Q: What does GW (G₀W₀@PBEsol) give for B1 barium selenide (P = 8 GPa)?
A: The calculated lowest direct band-gap energy E_dir is 2.749 eV.
As measured, BaSe (NaCl type, Fm-3m) at ambient pressure has a smallest direct gap of 3.66 eV (single crystal, 2 K, direct gap at X point).

Task: estimate the MEAM (force field) result for rock-salt NbC in Fm-3m (at 7.5 GPa).
Answer: volume 11.6 Å³ per atom
In the lab, NbC (Fm-3m) at ambient pressure shows a volume of 11.16 Å³/atom (diffraction).

Task: estimate the DFT (PBEsol) result for wurtzite CdTe in P63mc.
Answer: Hill-averaged shear modulus GH 13.81 GPa, E_Hill 37.30 GPa, energy difference ΔE with respect to the zincblende phase 3.64 meV/atom, Poisson's ratio (Hill) 0.351 and longitudinal sound velocity vl (polycrystalline) 3.215 km/s
When CdTe (F-43m) is measured, the shear modulus is 14.2 GPa. When CdTe (cubic, F-43m) is measured, the Young's modulus is 36.52 GPa. When CdTe (zincblende, F-43m) is measured, the Poisson's ratio is 0.41 and the longitudinal speed of sound is 3.4 km/s (300 K).

Task: estimate the PET-OMAD-S (machine-learned potential) result for RhAl (rhodium aluminide) in P6_3/mmc.
Answer: Hill-averaged shear modulus GH 63.65 GPa, E_Hill 169.8 GPa, c11 230.7 GPa, c12 100.0 GPa, c13 155.8 GPa and c33 304.1 GPa

Q: What does PET-OMAD-S (machine-learned potential) give for ferroelectric lithium niobate (remark: without LO-TO splitting)?
A: The highest-frequency Γ mode without LO–TO splitting is 864 cm⁻¹.
In experiments on LiNbO3 (R-3), the highest zone-centre phonon is 738 cm⁻¹ (powder, Raman scattering).

Q: What does PET-OMAD-S (machine-learned potential) give for Cs2HF in P4/mmm?
A: The vt (polycrystal) is 1.460 km/s and the Debye temperature from elastic wave velocities is 160.1 K.

Q: What does DFT (PBEsol) give for InI (indium(I) iodide) in P6_3/mmc (in the LaI lattice)?
A: The density of states within about 0.2 eV of the Fermi energy is 0.174 states/eV per atom, the average band velocity magnitude at EF is 6.113 10⁵ m/s, the Hill-averaged shear modulus GH is 13.54 GPa, the E_Hill is 35.37 GPa, the c11 is 35.69 GPa and the c12 is 21.17 GPa.

Q: What does rSCAN give for zincblende cadmium selenide in F-43m (ε_biax = +0.8% in the (111) plane)?
A: The directional harmonic mean hole mass ⟨1/mh*⟩⁻¹ is 0.240 m_e.
In the lab, unstrained CdSe (P63mc) shows a hole mass of 0.6 m_e (density-of-states).

Q: What does PBE+D3(BJ) give for wurtzite magnesium telluride?
A: The average electron effective mass is 0.18 m_e.

Q: What does DFT (PBEsol) give for Nb4Fe4Sb3As in P-43m?
A: The formation energy per atom is -0.44 eV atom⁻¹.

Q: What does DFT (PBEsol) give for rocksalt strontium sulfide (P = 2 GPa)?
A: The bulk modulus B0 is 62 GPa.
In experiments on SrS (Fm-3m) at ambient pressure, the bulk modulus is 58 GPa (powder).

Q: What does DFT (PBEsol) give for Hf2Ge in I4/mcm?
A: The length of lattice vector a is 6.545 Å, the c lattice constant is 5.262 Å, the theoretical density is 12.66 g/cm³ and the ⟨dNN⟩ is 2.745 Å.
Measurements on it find a = 6.596, c = 5.291 Å (polycrystal, X-ray powder diffraction).

Q: What does DFT (PBE) give for ordered Mg0.5Zn0.5 in Pmma?
A: The calculated E_gap is 0.00 eV.
When Mg0.5Zn0.5 (Pmma) is measured, the band gap is 0 eV (oP4 (AuCd type), a metal, no gap).

Task: estimate the DFT (r2SCAN) result for Zr4CN3 in P4/mmm.
Answer: volume 12.3 Å³ per atom

Q: What does PET-OMat-S (machine-learned potential) give for CdBi2O6 in P-31m?
A: The bulk modulus B0 is 89 GPa.

Q: What does hybrid DFT (HSE06) give for α-boron suboxide?
A: The calculated lowest direct band-gap energy E_dir is 2.832 eV.

Task: estimate the PBEsol+D3(BJ) result for beta′-MgAg.
Answer: calculated E_gap 0.00 eV
When it is measured, the band gap is 0 eV (metallic, no gap).

Task: estimate the r2SCAN+D3(BJ) result for RbN3 (rubidium azide) in P4/mmm.
Answer: average electron effective mass 0.63 m_e

Q: What does DFT (LDA) give for Pb2SnS2Se in P-3m1?
A: The formation energy per atom is -0.55 eV atom⁻¹.

Q: What does DFT (PBEsol) give for MgCd2Te3 in P3m1 (remark: without LO-TO splitting)?
A: The highest-frequency Γ mode without LO–TO splitting is 256 cm⁻¹.

Task: estimate the DFT (PBEsol) result for CuAu-type In0.5Ga0.5P.
Answer: directional harmonic mean hole mass ⟨1/mh*⟩⁻¹ 0.159 m_e, Hill-averaged shear modulus GH 40.04 GPa, E_Hill 101.9 GPa, c11 134.4 GPa and c12 31.28 GPa

Task: estimate the DFT (PBEsol) result for KLi2Sb in Fm-3m.
Answer: directional harmonic mean hole mass ⟨1/mh*⟩⁻¹ 0.228 m_e, Hill-averaged shear modulus GH 16.15 GPa, E_Hill 40.27 GPa, c11 58.98 GPa and c12 10.26 GPa

Task: estimate the RPBE result for hcp magnesium in P6_3/mmc.
Answer: volume 23.6 Å³ per atom
Experiment gives it a volume of 23.24 Å³/atom (diffraction).

Task: estimate the DFT (LDA) result for hexagonal WC in P-6m2.
Answer: density of states within about 0.2 eV of the Fermi energy 0.150 states/eV per atom and average band velocity magnitude at EF 5.349 10⁵ m/s

Q: What does DFT (PBEsol) give for TaNi2Ga in Fm-3m?
A: The formation energy per atom is -0.39 eV atom⁻¹.

Task: estimate the DFT (PBEsol) result for AlB2N2P in I-4m2 (ε_biax = +1.2% in the (001) plane).
Answer: c13 129.9 GPa, c33 371.8 GPa, c44 191.9 GPa, E_strain 3.296 meV/atom, ⟨σ∥⟩ (tension positive) 4.714 GPa and Poisson's ratio (Hill) 0.187

Q: What does DFT (PBEsol) give for ZnAgSb in F-43m (remark: without LO-TO splitting)?
A: The highest-frequency Γ mode without LO–TO splitting is 149 cm⁻¹.

Task: estimate the DFT (PBEsol) result for Ga3Pt in Pm-3n.
Answer: wavenumber of the lowest-lying optical phonon at the Brillouin zone centre (negative if imaginary) 44.15 cm⁻¹

Q: What does PET-MAD-S 1.6 (machine-learned potential) give for rock-salt ScS in Fm-3m (+0.8% uniaxial strain along [001])?
A: The E_strain is 0.778 meV/atom and the uniaxial stress σ (positive in tension) is 1.758 GPa.

Task: estimate the DFT (PBEsol) result for InAl2P3 in I-4m2 (remark: doubtful).
Answer: average electron effective mass 0.33 m_e

Task: estimate the DFT (PBEsol) result for zinc-blende BeSe in F-43m.
Answer: Hill-averaged shear modulus GH 53.60 GPa, E_Hill 131.3 GPa, c11 130.7 GPa, c12 53.74 GPa, c44 66.93 GPa and Poisson's ratio (Hill) 0.224

Task: estimate the DFT (PBEsol) result for delta′-NbN in P63/mmc.
Answer: basal-plane resistivity scaling figure of merit (ρ0λ) 24.16 10⁻¹⁶ Ω m² and out-of-plane (c-axis) ρλ product 16.08 10⁻¹⁶ Ω m²